Computed values

At the GLLB-SC level, PbCdTe2 (space group #160) shows a calculated E_gap of 1.7 eV.
At the DFT-PBEsol level, a 2D sheet of FeSe (remark: doubtful; without LO-TO splitting) shows a highest phonon wavenumber at q = 0 (without LO–TO splitting) of 347 cm^-1.
At the DFT-PBE level, K3Cu3As2 (space group #166) shows an atomic volume of 25 Å³ per atom.
According to PET-OMAD-S (machine-learned potential), InLiO (space group #123) (+4.5% (110) biaxial strain) has an atomic volume of 14 Å³ per atom.
At the DFT-PBEsol level, Li2AgSn2 (space group #141) shows an a of 4.551 Å, a c lattice constant of 19.80 Å, a density of 5.817 g/cm^3 and a mean distance to the closest neighbouring atom of 2.734 Å. In experiments on it, a = 4.563, c = 20.182 Å (single crystal, single-crystal X-ray diffraction).
According to DFT (LDA), CdYPd (space group #189) (remark: doubtful: it includes the strain energy of another functional's geometry) has a formation enthalpy of -0.7 eV atom⁻¹.
According to RPBE, BaZn2F6 (space group #164) (remark: doubtful: it includes the strain energy of another functional's geometry) has a formation enthalpy of -2.5 eV atom⁻¹.
At the DFT-PBE level, In2NAs (space group #160) (-2% (0001) biaxial strain) shows a (0001) out-of-plane strain of 1.265 %.
At the DFT-PBEsol level, MnCoNi6 (space group P4/mmm) (-1.6% biaxial strain in the (001) plane) shows a DOS spin polarization near EF of -65.15 %, a largest on-site spin moment of 3.104 μB, a strain energy of 5.779 meV/atom and an average in-plane stress (tensile positive) of -5.136 GPa.
At the DFT-PBE level, Cs2PtAuF6 (space group #225) shows a density of 6.529 g/cm^3, a mean distance to the closest neighbouring atom of 2.349 Å, an a of 9.226 Å and an average distance from the Pt site to its 6 nearest neighbors of 2.055 Å.
According to HSE06@PBE, LiNbO3 (space group #38) has a calculated E_gap of 4.3 eV. As measured, LiNbO3 (R3c) has a band gap of 4.0 eV (approximate).
At the DFT-PBEsol level, ordered Ta0.5Nb0.5W (space group #10) (-1% (001) biaxial strain) shows an atomic volume of 16 Å³ per atom.
According to DFT (r2SCAN), Mg3Zn3S5Se (space group #156) (-2.25% [11-20] uniaxial strain) has an atomic volume of 21 Å³ per atom.
According to PET-OMAD-S (machine-learned potential), Nb6As5P (space group #5) ((001) plane strained biaxially by +3%, remaining dimensions unchanged) has a strain energy of 33.56 meV/atom and an average in-plane stress (tensile positive) of 9.912 GPa.
According to DFT-PBEsol, NbRuN2 (space group #174) (pressurized to 1.5 GPa) has a ΔV/V0 of -0.482 %.
According to rVV10, a 2D sheet of HfSeO (biaxial in-plane strain ε = +1%) (remark: doubtful) has an ionization potential (IP) of 4.0 eV.